When ordered Hf₀.₅Ti₀.₅Si₂ in #38 (uniaxially strained by -0.5% along [001]) is calculated with PET-MAD-S 1.6 (machine-learned potential), the strain energy is 0.198 meV/atom and the longitudinal stress in uniaxial tension (+) or compression (−) is -0.854 GPa.
When ReTaSe₄ in #164 (at 6 gigapascals) is calculated with DFT-LDA, the calculated energy gap is 0.0 eV.
When RhCoAs in #189 is calculated with GGA-PBEsol, the cell parameter a is 6.284 Å, the cell parameter along the c axis is 3.519 Å, the mass density is 9.801 g/cc, the mean nearest-neighbour distance is 2.391 Å, the shortest As–neighbor distance in the first coordination shell is 2.337 Å and the maximum first-shell As–neighbour separation r_max is 2.615 Å.
When GaSc₂YN₄ in #123 (biaxially strained by -1.5% in the (001) plane) is calculated with PET-MAD-S 1.6 (machine-learned potential), the strain energy is 5.780 meV/atom and the direction-averaged in-plane stress σip (positive for tension) is -5.380 GPa.
We ran GGA-PBEsol on SrTiO3 in Amm2 and found that its total energy with respect to the P4mm structure is 0.05 meV/atom.
When Co2Pd in Cmcm (no spin) is calculated with GGA-PBE, the calculated energy gap is 0.0 eV.
When K2LiMnF6 in I4/mmm is calculated with PBE+U, the ΔHf is -3.0 eV/atom.
When h-BN in P63/mmc (-1.6% uniaxial strain along [11-20]) is calculated with revPBE (remark: doubtful: the cell may not be fully relaxed), the orientationally averaged effective hole mass (harmonic average) is 0.909 m_0.
We ran GGA-PBE on PtLi₂Sb in #216 and found that its ΔHf is -0.7 eV/atom.
When ordered Sn₀.₅Ge₀.₅S in #31 (at 8 gigapascals) is calculated with rVV10, the cell parameter a is 3.807 Å, the b is 10.54 Å, the cell parameter along the c axis is 4.084 Å, the mass density is 5.175 g/cc, the mean nearest-neighbour distance is 2.539 Å and the shortest S–neighbor distance in the first coordination shell is 2.431 Å.
When NiHfO3 in R3c (on the lattice of NiTiO3) is calculated with mBJ, the largest local spin magnetic moment μ_spin is 1.717 μB.
We ran GGA-PBE on MoHfO₅ in #6 (uniaxially strained by +3% along [100]) and found that its cell parameter a is 4.083 Å, its b is 3.790 Å, its cell parameter along the c axis is 6.491 Å, its mass density is 5.950 g/cc, its mean nearest-neighbour distance is 1.885 Å and its shortest O–neighbor distance in the first coordination shell is 1.784 Å.
When ordered W₀.₇₅Mo₀.₂₅S₀.₅Te₁.₅ in #6 is calculated with vdW-DF-cx, the atomic volume is 24 A^3/atom.
We ran PET-MAD-S 1.6 (machine-learned potential) on Zr₂HfS₆ in #164 (biaxially strained by -3.6% in the (101̄0) plane) and found that its strain energy is 24.30 meV/atom and its direction-averaged in-plane stress σip (positive for tension) is -5.645 GPa.
We ran GGA-PBE on WAs2 in I4/mmm (remark: without LO-TO splitting) and found that its highest Γ-point phonon frequency is 182 cm^-1.
We ran PBE+D3 on ordered Mg₀.₅Zn₀.₅SnO₃ in #146 and found that its ΔHf is -1.7 eV/atom.
We ran optB88-vdW on RbBr in Pm-3m (+1% biaxial strain in the (001) plane) and found that its atomic volume is 36 A^3/atom. As measured, unstrained RbBr (Fm-3m) has a volume of 40.65 Å³/atom (diffraction).
When Ta₂V₂Ca₂O₉ in #165 is calculated with r2SCAN meta-GGA, the largest local spin magnetic moment μ_spin is 2.580 μB.
When ZrSi₃C₄ in #160 is calculated with r2SCAN+rVV10, the calculated lowest direct bandgap is 1.314 eV.
We ran GGA-PBEsol on SnTiCd₂O₆ in #146 (biaxially strained by -1% in the (0001) plane) and found that its orientationally averaged effective hole mass (harmonic average) is 1.170 m_0, its strain energy is 2.535 meV/atom and its direction-averaged in-plane stress σip (positive for tension) is -3.100 GPa.
We ran GGA-PBE on Al₂ScLaO₆ in #121 and found that its mass density is 5.340 g/cc, its mean nearest-neighbour distance is 1.987 Å, its cell parameter a is 5.268 Å, its cell parameter along the c axis is 7.480 Å and its average distance from the Sc site to its 4 nearest neighbors is 2.184 Å.
We ran CHGNet 0.3.0 (machine-learned potential) on ReWCa₂O₆ in #225 (remark: without LO-TO splitting) and found that its highest Γ-point phonon frequency is 664 cm^-1.
When ordered In₀.₅Al₀.₅P₀.₂₅Sb₀.₇₅ in #156 is calculated with PET-OMAD-S (machine-learned potential), the GH is 24.86 GPa, the modulus of elasticity (Hill average) is 64.13 GPa, the elastic modulus C11 is 84.47 GPa, the elastic modulus C12 is 38.61 GPa, the elastic modulus C13 is 26.56 GPa and the elastic modulus C33 is 105.8 GPa.
When Ge₃S₂Se in #164 is calculated with r2SCAN meta-GGA, the mass density is 4.883 g/cc, the mean nearest-neighbour distance is 2.723 Å, the cell parameter a is 3.870 Å, the cell parameter along the c axis is 9.466 Å and the average distance from the Ge site to its 6 nearest neighbors is 2.736 Å.